r2SCAN gives Ca2Hf7O16 (P-31m) a magnetic moment per atom of 0.00 μB/atom. r²SCAN+rVV10 predicts that Ge2 Nd2 O7 (Fd-3m) has a K_0 of 207 GPa. r2SCAN gives K1 N5 Zr4 (R-3m) a Wulff-shape surface energy Σγ_hkl A_hkl/ΣA_hkl of 0.94 J/m2, a relative area of the most exposed facet family in the Wulff construction of 55 %, an equilibrium morphology flatness of 2.29, a degree of elongation of the equilibrium particle shape of 1, a sphericity of the equilibrium crystal shape of 0.75 and a formation energy E_f of 5 nm NPs of -1.573 eV per atom. r2SCAN predicts that As4 Hf5 (110) (I4/m) has a surface energy of 0.77 J/m2. r²SCANh predicts that Ge1 Hf1 Pt1 (P63mc) has a cell volume per atom of 18.9 Å3/atom. r2SCAN predicts that In1 S2 Ti1 (R-3m) has a rigidity modulus of 22 GPa and a modulus of elasticity in tension of 58 GPa. LDA gives Au3 Li2 (P4/m) a calculated density of 13.52 g/cc, a decomposition energy ΔE_d (compound minus competing phases) of 7 meV per atom and a DOS(E_F) of 0.22 per eV per atom. HSE06 gives Cu1 Ga1 I4 (I-4) a calculated smallest direct gap of 3.19 eV, a calculated band gap in the presence of spin-orbit coupling of 2.95 eV, a calculated density of 4.39 g/cc and a decomposition energy ΔE_d (compound minus competing phases) of -28 meV per atom. r2SCAN predicts that Cu2 Si2 Tb1 (I4/mmm) has a cell volume per atom of 15.6 Å3/atom. r2SCAN gives Mo3 O12 Rh2 (R-3) a calculated density of 3.98 g/cc, a decomposition energy ΔE_d (compound minus competing phases) of 12 meV per atom and a cohesive energy (E_coh) of 5.36 eV per atom. When Al0.25Ga0.75N (alloy) is measured, the optical gap is 4.2 eV (film, nanostructure, 10 K, approximate absorption edge, waveguide layer in GaN quantum dot heterostructure, photoluminescence excitation). When Ga3AlN4 (alloy, P63mc) is measured, the band gap is 3.95 eV (film, 106 nm, 300 K, spectroscopic ellipsometry). HSE06 gives Ga3AlN4 (Pmn21) a calculated smallest direct gap of 3.79 eV and a calculated band gap in the presence of spin-orbit coupling of 3.78 eV. r2SCAN predicts that F3 Sn1 (R-3) has a r2SCAN electronic dielectric constant of 2.62.